SrFeCO2 [P4/mmm] | DFT-PBEsol | density of states within about 0.2 eV of the Fermi energy: 0.365 states/eV per atom | spin polarization near E$_F$: -3.37 % | maximum site-projected spin moment: 1.963 μ_B
GaB$_4$N$_5$ [R3m], +2% biaxial strain in the (10-10) plane | DFT (r2SCAN) | volume: 7.2 Å³ per atom
Mn$_{16}$Cr$_6$Ge$_6$Si [Fm$\bar{3}$m] | DFT-PBE | formation energy: 0.07 eV per atom
ScSbSeTe$_2$, two-dimensional structure, +2.4% biaxial strain in its plane | DFT-PBEsol (remark: without LO-TO splitting) | maximum zone-center phonon frequency (no LO-TO splitting): 232 cm^-1
MnNb$_2$Si$_6$ [C222] | DFT (r2SCAN) | magnetic moment per atom: 0.12 Bohr magnetons per atom
AlInO$_3$ [P6$_3$/mmc] | DFT-PBE | mean electronic dielectric constant ε$_∞$: 3.943 | long-wavelength refractive index n$_∞$ averaged over polarisation directions: 1.986 | n$_e$ − n$_o$: -0.066
Pb$_4$NiCr$_3$ [P$\bar{3}$m1] | DFT (r2SCAN) | density: 9.673 g cm⁻³ | ⟨d$_{NN}$⟩: 2.753 Å | lattice constant a: 4.306 Å | cell parameter along the c axis: 11.16 Å | Pb-site bond length averaged over the 6 nearest neighbours: 2.853 Å
ordered CdSe$_{0.8}$Te$_{0.2}$ [I$\bar{4}$m2] | DFT (LDA) | Θ$_D$ (elastic): 165.1 K
Mn2ReCSn [P4/mmm], +1% biaxial strain in the (001) plane | MACE-MPA-0 (machine-learned potential) | ΔE vs. the undeformed cell: 1.884 meV per atom | avg. in-plane stress (+ = tension): 2.291 GPa
ordered CuS$_{0.5}$Se$_{0.5}$ [P$\bar{6}$m2], at 3 GPa | DFT-PBE | density of states within about 0.4 eV of the Fermi energy: 0.339 states/eV per atom
GaB$_3$N$_2$P$_2$ [Pmm2] | DFT (LDA) | CBM effective mass: 0.50 m₀
AlFeLa$_2$O$_6$ [P4/mmm], at 1.5 GPa | DFT-PBE | volume: 11.2 Å³ per atom
Zr3TiN4 [Pmmm] | DFT-PBE | calculated bandgap energy: 0.00 eV
ordered AlP$_{0.25}$Sb$_{0.25}$As$_{0.5}$ [I$\bar{4}$], +2.4% biaxial strain in the (001) plane | GW (G₀W₀@PBE) | calculated lowest direct bandgap: 1.536 eV
HfO$_2$ [Pca2$_1$], +2% biaxial strain in the (001) plane, other dimensions held | DFT-PBE | CBM effective mass: 1.86 m₀
FeTeSe [Pmn21], +1.5% uniaxial strain along [010], other dimensions held | DFT-PBE (remark: without LO-TO splitting) | maximum zone-center phonon frequency (no LO-TO splitting): 270 cm^-1
TaPd [P4/nmm] | PET-OMAD-S (machine-learned potential) | volume: 16.1 Å³ per atom
pyrochlore Ta$_2$Pb$_2$O$_7$, at 3 GPa | DFT-PBEsol | calculated bandgap energy: 1.63 eV
ordered NiGe$_{0.5}$Si$_{0.5}$ [P2$_1$/m], -1.2% uniaxial strain along [100] | DFT-PBEsol | lattice constant a: 5.164 Å | lattice parameter b: 3.405 Å | cell parameter along the c axis: 5.659 Å | density: 7.279 g cm⁻³ | ⟨d$_{NN}$⟩: 2.288 Å | shortest center-to-vertex distance in the Ge coordination polyhedron: 2.325 Å
Ru$_3$WO$_8$ [Pmmm], -0.5% biaxial strain in the (001) plane | TPSS | calculated bandgap energy: 0.00 eV
Nb$_2$Hg$_2$O$_7$ pyrochlore, +1% biaxial strain in the (001) plane, other dimensions held | MACE-MPA-0 (machine-learned potential) (remark: without LO-TO splitting) | maximum zone-center phonon frequency (no LO-TO splitting): 798 cm^-1
AuZrSiAs [P4/nmm] | DFT-PBEsol | formation energy: -0.56 eV per atom
ordered In$_{0.6}$Ga$_{0.4}$P [I$\bar{4}$m2], -1.2% uniaxial strain along [100] | DFT-PBE | cell parameter along the c axis: 29.17 Å | density: 4.426 g cm⁻³ | ⟨d$_{NN}$⟩: 2.482 Å | shortest center-to-vertex distance in the P coordination polyhedron: 2.411 Å | maximum distance from P to its first-shell neighbors: 2.559 Å | mean transverse strain ε$_{trans}$: 0.291 %
rock-salt NbC [Fm$\bar{3}$m], -0.8% biaxial strain in the (001) plane | MEAM (force field) | ΔE vs. the undeformed cell: 2.848 meV per atom | avg. in-plane stress (+ = tension): -4.893 GPa
Sn$_2$Ag$_3$Au$_3$ [Pmm2], -0.8% uniaxial strain along [010] | DFT-PBEsol (remark: doubtful) | density of states within about 0.2 eV of the Fermi energy: 0.314 states/eV per atom
TiO$_2$ [P4$_2$/nmc] | DFT-PBEsol | CBM effective mass: 0.70 m₀ [experiment: TiO2 (anatase, I41/amd): electron mass 1 m_e (smallest effective mass, slightly oxygen-deficient)]
MoSSe [P$\bar{6}$m2] | GFN1-xTB (tight binding) (remark: doubtful: it relaxed to a cell whose proportions differ from the given one's by over 8%) | volume: 19.0 Å³ per atom
Mg$_3$Al$_3$InSc$_2$O$_{12}$ [Cm], +1.5% biaxial strain in the (001) plane | DFT (r2SCAN) | CBM effective mass: 0.43 m₀
wurtzite ZnO | DFT-PBE | lattice constant a: 3.287 Å | cell parameter along the c axis: 5.306 Å | density: 5.444 g cm⁻³ | ⟨d$_{NN}$⟩: 2.003 Å | shortest center-to-vertex distance in the Zn coordination polyhedron: 2.003 Å | maximum distance from Zn to its first-shell neighbors: 2.011 Å [experiment: a = 3.25, c = 5.213 Å (wurtzite, 298 K), density 5606 kg/m³ (hexagonal, 293 K)]
ordered Mg$_{0.5}$Zn$_{0.5}$O [P3m1] | PBE+D3(BJ) | calculated bandgap energy: 1.89 eV [experiment: Mg0.5Zn0.5O (alloy, P63mc): band gap 4.5 eV (film)]
K6CO [P-6m2] | MACE-MPA-0 (machine-learned potential) (remark: without LO-TO splitting) | maximum zone-center phonon frequency (no LO-TO splitting): 272 cm^-1
RuZrSi$_2$ [Pmc2$_1$] | PET-MAD-S 1.6 (machine-learned potential) | volume: 15.8 Å³ per atom